At the DFT-PBEsol level, Zn2BeS2Te (Imm2, #44) (remark: doubtful: it includes the strain energy of another functional's geometry) shows a formation energy of -0.6 eV/atom.
At the MS2 level, ordered In0.5Ga0.5P (P-4m2, #115) shows a formation energy of -0.3 eV/atom.
According to DFT (LDA), ordered PdSe1.5S0.5 (P21, #4) (remark: doubtful: it includes the strain energy of another functional's geometry) has a formation energy of -0.2 eV/atom.
At the r2SCAN+D3(BJ)-ATM level, B2SbAs (P-4m2) (remark: doubtful: it includes the strain energy of another functional's geometry) shows a formation energy of 0.2 eV/atom.
At the DFT-PBEsol level, marcasite-type RuSb2 shows a formation energy of -0.3 eV/atom. Experimentally, it has a formation enthalpy of -50.39 kJ/mol (powder, high-temperature direct synthesis calorimetry).
At the DFT-PBE level, TiZrHfO6 (Imm2, #44) shows a formation energy of -3.1 eV/atom.
According to DFT-PBEsol, FeSi (Pm-3m, #221) has a formation energy of -0.6 eV/atom. When FeSi (P213) is measured, the formation enthalpy is -19.2 kcal/mol (298 K, listed as formation energy).
According to DFT-PBEsol, LaPt2GeGa (Pmm2, #25) has a formation energy of -1.0 eV/atom.
At the DFT-PBEsol level, ZrGeO4 (P4/mmm, #123) (remark: doubtful: it includes the strain energy of another functional's geometry) shows a formation energy of -2.2 eV/atom.
At the DFT-PBE level, Al7Ga6Mn4Ge4 (F-43m, #216) shows a formation energy of -0.1 eV/atom.
At the SevenNet-0 (machine-learned potential) level, Sn3GeSi2N8 (Pm, #6) shows a formation energy of -0.2 eV/atom.
According to DFT-PBEsol, ordered Na0.75Li0.25I (R-3m, #166) (remark: doubtful: it includes the strain energy of another functional's geometry) has a formation energy of -1.4 eV/atom.
According to SevenNet-0 (machine-learned potential), Ti3Ca2BaO9 (Cmmm, #65) has a formation energy of -3.1 eV/atom.
At the DFT-PBE level, OsMnVZr (F-43m, #216) shows a formation energy of -0.2 eV/atom.
According to PET-MAD-S 1.6 (machine-learned potential), SrGeN2 (P4/nmm, #129) has a formation energy of -0.6 eV/atom.
According to PET-OMat-S+D3(BJ) (machine-learned potential), ordered InSe0.5S0.5 (P-6m2, #187) has a formation energy of -0.5 eV/atom.